{"compound": "CsCl-type MgY", "measured": "bulk modulus 42 GPa (Voigt average from measured stiffnesses)", "method": "GGA-PBEsol", "incompressibility [GPa]": 43}
{"compound": "AuCu3-type Bi3La", "method": "DFT-LDA", "incompressibility [GPa]": 63}
{"compound": "Sn3Ag", "space_group": "I4/mmm", "method": "PET-OMat-S (machine-learned potential)", "incompressibility [GPa]": 55}
{"compound": "CsCl-type HgLu", "space_group": "Pm-3m", "method": "PET-OMAD-S (machine-learned potential)", "incompressibility [GPa]": 75}
{"compound": "WC-type tantalum(IV) carbide", "measured": "TaC (Fm-3m): bulk modulus 330 GPa (298 K, isothermal)", "method": "GGA-PBEsol", "incompressibility [GPa]": 311}
{"compound": "AgAl3", "space_group": "P4/mmm", "system": "lattice fixed to that of Ru3Ag", "method": "MACE-MPA-0 (machine-learned potential)", "incompressibility [GPa]": 172}
{"compound": "Pt (platinum)", "space_group": "Fm-3m", "measured": "bulk modulus 278 GPa (compressibility)", "method": "r2SCAN meta-GGA", "incompressibility [GPa]": 273}
{"compound": "B3 aluminium arsenide", "system": "[001] axis strained uniaxially by +1%", "measured": "unstrained AlAs (zincblende, F-43m): bulk modulus 77 GPa", "method": "GGA-PBEsol", "incompressibility [GPa]": 71}
{"compound": "ordered Cd0.5Hg0.5Te", "space_group": "P3m1", "method": "GGA-PBEsol", "incompressibility [GPa]": 42}
{"compound": "ordered Sc0.5In0.5N", "space_group": "P-4m2", "method": "PET-OMAD-S (machine-learned potential)", "incompressibility [GPa]": 136}
{"compound": "AlB2-type vanadium diboride", "space_group": "P6/mmm", "system": "pressure: 5 GPa", "measured": "VB2 (P6/mmm) at ambient pressure: bulk modulus 322 GPa", "method": "GGA-PBEsol", "incompressibility [GPa]": 319}
{"compound": "diamond cubic elemental silicon", "measured": "bulk modulus 99.2 GPa", "method": "GGA-PBE", "incompressibility [GPa]": 89}
{"compound": "AlRu2Si", "space_group": "P4/mmm", "system": "1/1 superlattice", "method": "GGA-PBEsol", "incompressibility [GPa]": 249}
{"compound": "cubic diamond (carbon)", "measured": "bulk modulus 443 GPa (diamond)", "method": "GGA-PBEsol", "incompressibility [GPa]": 451}
{"compound": "rocksalt silver monobromide", "space_group": "Fm-3m", "measured": "bulk modulus 40.7 GPa (298 K, adiabatic)", "method": "GGA-PBEsol", "incompressibility [GPa]": 53}
{"compound": "Al3P2N", "space_group": "Imm2", "method": "DFT-LDA", "incompressibility [GPa]": 111}
{"compound": "ilmenite-type magnesium titanium trioxide", "measured": "bulk modulus 161 GPa (single crystal, high-pressure single-crystal X-ray diffraction)", "method": "PET-OMAD-S (machine-learned potential)", "incompressibility [GPa]": 168}
{"compound": "InTi3N4", "space_group": "Pm-3m", "method": "DFT-LDA", "incompressibility [GPa]": 279}
{"compound": "WTa2CN2", "space_group": "P3m1", "method": "SevenNet-0 (machine-learned potential)", "incompressibility [GPa]": 252}
{"compound": "Li2NaAs", "space_group": "Fm-3m", "method": "DFT-LDA", "incompressibility [GPa]": 40}
{"compound": "antifluorite sodium monosulfide", "space_group": "Fm-3m", "measured": "bulk modulus 49.4 GPa (antifluorite)", "method": "GGA-PBEsol", "incompressibility [GPa]": 30}
{"compound": "BInN2", "space_group": "I-42d", "method": "PET-OMat-S (machine-learned potential)", "incompressibility [GPa]": 210}
{"compound": "Al5WTi2", "space_group": "P4/mmm", "method": "r2SCAN meta-GGA", "incompressibility [GPa]": 134}
{"compound": "VTa3N4", "space_group": "P-6m2", "method": "r2SCAN meta-GGA", "incompressibility [GPa]": 351}